DFT results

formula; space group; case; functional; remark; calculated E_gap [eV]; observed
orthorhombic La2Rh2Ga; #64; -; r²SCAN+SOC; -; 0.00; -
monoclinic Zr4N4TeSe; #12; -; TASK; -; 0.39; -
trigonal RhPd(11-20); #156; 8.1 Å thin film; r²SCAN+SOC; -; 0.00; -
Sr2Mg6Zn3; P-62m; (10-10) surface, 22.1 Å film; r2SCAN; -; 0.00; -
Ti2Co; -; slab model of the (001) surface, roughly 10 Å in thickness, a {100} face of the cubic parent, outermost titanium substituted with zirconium; HSE06; -; 0.00; -
Cr2WPt; Ama2; -; PBEsol+DMFT; -; 0.00; -
tetragonal zirconium monotelluride; #129; isolated sheet, number of layers: 3; LDA; -; 0.00; -
monoclinic CsAgBiCl6; #5; -; HSEsol; -; 0.00; -
Rh2B; -; (001) film, about 8 Å thick, with Au for the outermost Rh; HSE06; -; 0.00; -
Ca2Ti2SnO8; C2/m; -; HSE06; -; 4.73; -
MgCuInTe3; Cm; (010) surface, 8.9 Å film; HSE03; -; 1.89; -
beta-cristobalite-type germanium(IV) oxide(110); #122; 5.4 Å thin film; PBE0@PBE; -; 5.05; bulk GeO2 (rutile, P42/mnm): band gap 4.68 eV (10 K, optical absorption)
monoclinic Ga2AlAs3(010); #9; 10.4 Å thin film; r2SCAN; -; 1.57; -
orthorhombic AlSiP3(100); #62; 11.7 Å thin film; HSEsol; doubtful: the cells may differ in a second way, such as a distortion that only some of them made, so their differences needn't come from the stated change; 0.65; -
monoclinic InSbS2Se; #11; isolated sheet, 1-layer; HSEsol; -; 2.21; -
monoclinic Ni2CuTe2S4; #8; -; HSE06+D3(BJ); -; 0.00; -
CuIrS2; -; (11-20) film, about 14 Å thick (on the ordered crystal's own axes), with Ti for the outermost Ir; HSE12; -; 0.00; -
monoclinic Ba4Cu3; #12; -; MS-PBEl; -; 0.00; -
trigonal NbW2AlN4(11-20); #156; 6.0 Å thin film; HSE06; -; 0.38; -
monoclinic Fr4NaAg3S4; #12; -; r2SCAN; -; 1.99; -
tetragonal Sc2InN3; #129; -; PBEsol; doubtful: the gap is so narrow that the bands may be crossed or inverted; 0.13; -
KCaClBr2; Cmcm; -; HISS+SOC; -; 6.32; -
AgAl3As2Te2; P-4m2; -; HSE06; -; 1.57; -
Sr2CuGa; R3m; -; HSE06; -; 0.00; -